Cs7NbIn3As5 (P-1): calculated and measured properties

Volume
- calculated, r²SCAN+rVV10: 38.72 Å³/atom
- measured: 38.95 Å³/atom (diffraction)

Density
- calculated, r²SCAN+rVV10: 4.67 g/cm³
- measured: 4.642 g/cm³ (triclinic, single crystal, calculated from unit cell, X-ray)